First-principles data

| compound | symmetry | system | method | remark | result | measured |
|---|---|---|---|---|---|---|
| Al2NAs | P3m1 | on the lattice of Al2NP | PET-OMAD-S (machine-learned potential) | - | compression modulus 130 GPa | - |
| mercurous chloride | Fm-3m, cubic | - | r2SCAN+D3(BJ) | doubtful | mass per unit volume 7.625 g/cm3 | HgCl (calomel, I4/mmm): density 7.166 g/cm³ (299 K, X-ray diffraction) |
| Ga4AlP5 | I-4 | - | PET-MAD-S 1.6+D3(BJ) (machine-learned potential) | - | V/N 20 Å³/atom | - |
| Li2Sr2Mg2O5 | P-3m1, trigonal | - | HSE06@PBE | - | computed Eg 5.0 eV | - |
| scandium aluminate | R3, rhombohedral | - | SevenNet-l3i5 (machine-learned potential) | - | V/N 11 Å³/atom | ScAlO3 (Pnma): volume 9.30 Å³/atom (diffraction) |
| Sn2GeSeTe2 | P3m1, trigonal | - | DFT-PBEsol | - | computed minimum direct energy gap 0.198 eV | - |
| SnSi4C5 | R3m, rhombohedral | under biaxial strain of -0.5% in the (0001) plane | PBE+D3 | - | hole conductivity effective mass (directional harmonic mean) 0.612 m₀ | - |
| Mg2ZrO4 | Fd-3m | - | WC | - | V/N 12 Å³/atom | - |
| NbTaCSi | R3m, rhombohedral | - | MACE-MPA-0 (machine-learned potential) | - | V/N 14 Å³/atom | - |
| Pb2TiSnO6 | Fm-3m, cubic | - | DFT (LDA) | - | me* 0.28 m₀ | - |
| rock-salt gallium nitride | Fm-3m, cubic | - | DFT-PBEsol | - | computed Eg 0.5 eV | GaN (wurtzite, P63mc): band gap 3.4 eV (optical) |
| α-sodium aluminate | R-3m, rhombohedral | under biaxial strain of +2.4% in the (0001) plane | HSE06@PBE | - | computed minimum direct energy gap 6.150 eV | - |
| W5Mo2N7 | P-6m2, hexagonal | +2% uniaxial strain parallel to [0001] | DFT-PBEsol | - | V/N 10 Å³/atom | - |
| cubic perovskite lead metastannate | - | - | DFT-r2SCAN | - | ΔEf -1.6 eV per atom | - |
| CaTe3 | P4/mmm, tetragonal | - | DFT-PBEsol | - | mass per unit volume 5.539 g/cm3; avg. NN distance rNN 3.137 angstrom; lattice constant a 4.437 angstrom; lattice parameter c 6.441 angstrom; average first-shell bond length around the Te site 3.154 angstrom | - |
| GeSi2N4 | I-42d, tetragonal | - | DFT-PBE | doubtful | ΔEf -0.6 eV per atom | - |
| CuSn | P6/mmm | - | DFT-PBEsol | - | computed Eg 0.0 eV | - |
| cubic perovskite barium zirconate | - | under 3 GPa pressure | DFT-HSE06 | - | computed minimum direct energy gap 4.954 eV | BaZrO3 (cubic perovskite, Pm-3m) at ambient pressure: smallest direct gap 4.86 eV (UV-visible transmittance) |
| InGaSSe | P-6m2, hexagonal | under biaxial strain of -0.75% in the (0001) plane | HSE06@PBE | - | computed Eg 1.4 eV | - |
| Li6ZnCl8 | Fm-3m, cubic | - | SevenNet-0 (machine-learned potential) | - | polycrystalline P-wave velocity 4.876 km s⁻¹; aggregate shear-wave velocity VS 2.738 km s⁻¹; Debye temperature from elastic constants 344.8 K | - |
| GeSb2S4 | - | isolated sheet, uniaxially strained in-plane by +2.4%, normal to a shortest lattice vector, remaining dimensions unchanged | rev-vdW-DF2 | doubtful | E_vac − EF 5.3 eV | - |
| TiRh2CuAl8 | Cmmm, orthorhombic | -1.5% uniaxial strain parallel to [001] | PET-OMAD-S (machine-learned potential) | - | V/N 17 Å³/atom | - |
| Al2SeS | - | isolated sheet | DFT (LDA) | without LO-TO splitting | highest phonon wavenumber at q = 0 (without LO–TO splitting) 479 cm-1 | - |
| Pt4VSi3 | Pm | - | DFT-PBEsol | - | mass per unit volume 12.80 g/cm3; avg. NN distance rNN 2.422 angstrom; lattice constant a 5.233 angstrom; cell length b 4.112 angstrom; lattice parameter c 5.552 angstrom; interaxial angle β in the conventional cell 96.12 deg | - |